Calculated properties

SnSi2CGe2 (P3m1), (11-20) surface, 5.7 Å film; HSEsol (remark: doubtful: the cell's symmetry or starting geometry may have kept it from a lower structure); electron work function: 5.1 eV
(010)-oriented orthorhombic Si4TaW surface (Cmmm, no. 65), 11.9 Å thick film; PBEsol; electron work function: 4.3 eV
MnOF (Pnma), sheet, 2 layers; r²SCAN+rVV10; electron work function: 7.1 eV
(0001)-oriented β-tin(IV) nitride surface, 5.2 Å thick film; PBE; electron work function: 5.7 eV
(010)-oriented orthorhombic Al4TaTi surface (Amm2, no. 38), 7.7 Å thick film; LDA; electron work function: 4.6 eV
(110)-oriented tetragonal PtTi2Zn surface (P4mm, no. 99), 6.8 Å thick film; LDA; electron work function: 4.7 eV
(001)-oriented fcc palladium surface, 17.7 Å thick film; PBE; electron work function: 5.1 eV; vs experiment: Pd (Fm-3m): work function = 5.1 eV (approximate value, as contact metal)
(11-20)-oriented rhombohedral As2LiSn2 surface (R-3m, no. 166), 8.0 Å thick film; PBEsol; electron work function: 4.1 eV
(010)-oriented orthorhombic ordered In0.5Al0.5N surface (Pmn21, no. 31), 5.9 Å thick film; PBE; electron work function: 4.9 eV
(11-20)-oriented trigonal CTaTi surface (P3m1, no. 156), 10.7 Å thick film; r²SCAN; electron work function: 3.4 eV
(110)-oriented cubic GaMgRuZr surface (F-43m, no. 216), 6.8 Å thick film; PBE; electron work function: 4.0 eV
TaC (F-43m), (110) surface, 17.0 Å film; LDA; electron work function: 4.4 eV; vs experiment: TaC (Fm-3m): work function = 4.38 eV